DFT results

formula, symmetry, system, functional, result, observed
triclinic In₂O(PO₄), P1̄, -, r2SCAN+rVV10, formation energy -2.15 eV per atom, -
Rh2CdGe, P4/mmm, -, r2SCAN, magnetic moment 0.00 μB/atom, -
monoclinic Na₂Eu₃, C2/m, -, r2SCAN+rVV10, atomic volume 40.5 A^3/atom, -
rhombohedral Ag₃Bi₅I₁₂, R3, spin-restricted, r2SCAN, atomic volume 40.8 A^3/atom, -
"slab of Si(111) (surface site fractions ⅔ H and ⅓ Br, lattice strain +0.7%)", -, -, VASP (PBE), energy of grafting -0.245 eV per site; ionisation energy 5.10 eV; surface electron affinity 4.57 eV, -
tetragonal Pt₆Pb₂P, I4/mmm, -, PBE, density 16.17 g/cm^3; signed distance to the hull of all other phases (positive above) 20 meV atom⁻¹; E_coh 4.97 eV per atom; DOS(E_F) 0.39 per eV per atom, -
CaMgS2, R-3m, Li on Mg's site, "r2SCAN, against HSE06's band edges", "donor level below the CBM 3.80 eV; dopant acceptor level above the valence band maximum 0.29 eV; deepest defect transition level, from the nearer of the VBM and CBM 0.29 eV", -
hexagonal CaZnOSe, P6₃mc, -, r2SCAN, weighted surface energy of the Wulff shape 0.66 J m⁻²; flatness of the equilibrium crystal shape 1; 5 nm particle formation energy -1.895 eV per atom, -
herzenbergite (stannous sulfide), -, -, HSE06, "calculated smallest direct band-gap energy E_g,dir 1.48 eV", "smallest direct gap 1.39 eV (alpha-SnS, orthorhombic Pnma, single crystal, 27 K, spectroscopic ellipsometry)"
B20 RuGe, -, -, HSE06, "calculated smallest direct band-gap energy E_g,dir 0.71 eV", "band gap 0.15 eV (B20 cubic, ceramic, electrical resistivity)"
hexagonal Eu₂NiRhI, P6̄m2, -, r2SCAN+rVV10, particle elongation (Gibbs–Wulff construction) 1; flatness of the equilibrium crystal shape 1.88; dominant facet family's share of the equilibrium crystal shape (ECS) area 36 %; weighted surface energy of the Wulff shape 0.83 J m⁻²; 5 nm particle formation energy -0.667 eV per atom; sphericity Ψ of the equilibrium particle shape 0.88, -
trigonal Ta₆CN₂, P3̄1m, (202̄1) surface plane, r2SCAN, workfunction 3.55 eV, -